At the r2SCAN level, CuHg₂AlTe₄ [#17] (temperature: 300) shows a mean lattice thermal conductivity with one isotope of each element at 300 K by the Boltzmann equation in r2SCAN of 0.63 W/(m K), a share of the heat-carrying phonons' scattering that is by four-phonon collisions in r2SCAN at 300 K of 39 % and a free path beyond which half of the heat is carried at 300 K by the Boltzmann equation in r2SCAN of 7.8 nm. At the r2SCAN with independent particles and HSE06's gap level, Lu2ZnS4 [R-3m] (gap: HSE06, wavelength: 400, thickness: 500) shows a spread of the onset of absorption between polarisations of 0.11 eV, an absorption coefficient at 400 nm of 0.55 per μm, a limiting solar efficiency of a film 500 nm thick of 8.5 % and an electronic permittivity by independent particles of 5.69. According to r2SCAN, the (10-11) face of ZrNb₇ [#166] has a surface energy of 2.0 J/m². At the r2SCAN+rVV10 level, RbLi₂I₂Br [#62] shows a density of 3.56 g/cm³, an energy above competing phases of 35 meV/atom and a cohesive energy of 2.99 eV/atom. At the r2SCAN level, Zr₂MoC₃ [#194] shows a density of 7.12 g/cm³, a cohesive energy of 7.14 eV/atom and a states at Fermi level of 0.224 per eV per atom. According to r2SCAN, the (111) face of chalcopyrite CdSnP₂ [#122] (remark: may be polar) has a surface energy of 0.8 J/m². According to r2SCAN, α-quartz SiO2 [P3221] has a magnetic moment of 0.0 μB per atom. At the r2SCAN level, LaRhC [#131] shows a formation energy of -0.4 eV per atom. According to r2SCAN+rVV10, the (100) face of PbBi₂Te₄ [#15] (remark: may be polar) has a surface energy of 0.5 J/m². According to rev-vdW-DF2, Tl2CaS2 [R-3m] has a magnetic moment of 0.0 μB per atom. According to r2SCAN, Ba₂ZnGa₇ [#115] has a magnetic moment of 0.0 μB per atom. At the r2SCAN level, Mg2Ni9Ga8 [P6/mmm] shows a volume of 13 Å³ per atom. According to r2SCAN, the (110) face of β-CdP₂ [#96] has a surface energy of 0.7 J/m². At the r2SCAN level, Heusler Co₂ZrSn shows a formation energy of -0.4 eV per atom. At the linear response in r2SCAN level, Sc₂Mo₂C₃ [#12] (spin-orbit: if heavy) shows an electron-phonon coupling λ of 0.30. According to r2SCAN, BiInO₃ [#161] has a static dielectric constant of 31. In the lab, BiInO3 (Pnma) shows a static permittivity of 45 (film, impedance analyser). According to r2SCAN+rVV10, ScTiN2 [R-3m] has a magnetic moment of 0.0 μB per atom. At the r2SCAN level, Zr2RhIrGeTe [Pmm2] shows a density of 9.35 g/cm³, an energy above competing phases of 1 meV/atom and a cohesive energy of 6.00 eV/atom. At the r2SCAN level, Ag₃In₈Ga [#221] shows a mean ε2 of the transitions between bands from 800 to 2500 nm of 58.5, a mean absorption of a small sphere in water from 700 to 1350 nm of 2.0 μm² per μm³ and a mean absorption of a small sphere in water from 400 to 700 nm of 8.0 μm² per μm³. According to r2SCAN, the (10-10) face of Sc₂SeS [#194] has a work function of 3.2 eV. At the HSE06 level, ZnGa₂SnAs₄ [#82] shows a calculated band gap of 0.9 eV. According to HSE06, with r2SCAN's spin-orbit correction, NaSbTeO₆ [#150] (wavelength: 248, thickness: 2000, diameter: 80, bias: 5, gap: HSE06, bands: semilocal) has a calculated band gap in the photodiode of 3.33 eV. At the HSE06 level, antiperovskite Sr₃BiN shows a calculated least direct gap of 0.94 eV. In the lab, it shows an optical gap of 0.89 eV (at an unstated temperature, by diffuse reflectance, on a powder). According to r2SCAN, HfGeTe [P4/nmm] has a shear modulus of 33 GPa and a Young's modulus of 79 GPa.